At the r2SCAN+D3(BJ) level, a two-dimensional crystal of bismuth selenobromide (BiSeBr) (P3m1, no. 156) (1 layer) shows a calculated min. direct gap of 2.309 eV. Experimentally, BiSeBr (Pnma) has a smallest direct gap of 1.54 eV (film, room-temperature photoluminescence peak).